PbFe2(P2O7)2 (P-1): theory against experiment

Volume. Calculations give 12.37 Å³/atom with r2SCAN+U. Measurements give 12.16 Å³/atom (298 K, diffraction).